Within PBEsol, LuAP (space group R3c, rhombohedral) (remark: without LO-TO splitting) is found to have a top zone-centre optical mode of 744 cm-1.

Sn2GeSiO8 (space group C2) was studied in PBEsol (remark: without LO-TO splitting), where its top zone-centre optical mode equals 990 cm-1.

MoWS3Te (space group P3m1, trigonal) (biaxial ε_∥ = +1.5%, (0001) plane) was studied in PBE+D3(BJ) (remark: without LO-TO splitting), where its top zone-centre optical mode equals 441 cm-1.

Pb2HfTiO6 (space group Pmm2) was studied in PBE (remark: without LO-TO splitting), where its top zone-centre optical mode equals 702 cm-1.

wurtzite silicon carbide was studied in PBE (remark: without LO-TO splitting), where its top zone-centre optical mode equals 824 cm-1. As measured, SiC (3-layer polytype, F-43m) has a highest zone-centre phonon of 795 cm⁻¹ (Raman).

w-indium nitride (ε_biax = -3.6% in the (11-20) plane, all other strains zero) was studied in GFN1-xTB (tight binding) (remark: without LO-TO splitting), where its top zone-centre optical mode equals 468 cm-1. In experiments on InN (F-43m), the highest zone-centre phonon is 457 cm⁻¹ (film, Raman scattering).

Within PET-OMat-S (machine-learned potential), Au7Cr (space group Fm-3m, cubic) (remark: without LO-TO splitting) is found to have a top zone-centre optical mode of 165 cm-1.

Within PET-OMat-S (machine-learned potential), Ta3SbN4O4 (space group Cm, monoclinic) (remark: without LO-TO splitting) is found to have a top zone-centre optical mode of 939 cm-1.

Within r2SCAN, a freestanding sheet of MoWS2Se2 (uniaxial strain ε_xx = +1.6%, x ∥ shortest lattice vector) (remark: without LO-TO splitting) is found to have a top zone-centre optical mode of 405 cm-1.

Within revPBE, zinc-blende gallium phosphide (remark: without LO-TO splitting) is found to have a top zone-centre optical mode of 347 cm-1. In experiments on it, the highest zone-centre phonon is 367.3 cm⁻¹ (zinc blende, 300 K, Raman scattering).

Ru3Rh (space group P-6m2) (-1.5% biaxial strain in the (0001) plane) was studied in r2SCAN (remark: without LO-TO splitting), where its top zone-centre optical mode equals 262 cm-1.

Within LDA, ZnLi6Cl8 (space group Fm-3m, cubic) (remark: without LO-TO splitting) is found to have a top zone-centre optical mode of 417 cm-1.